First-principles data

crystal, system, functional, computed largest gap near EF [eV], computed E_LUMO − E_HOMO [eV], experimental value
tetragonal PtS, "Pd-on-Pt substitution (PdPt), 1 of 16 replaced", HSE, 1.512, 1.512, "undoped PtS (P42/mmc): optical gap 1.4 eV (at an unstated temperature, by diffuse reflectance)"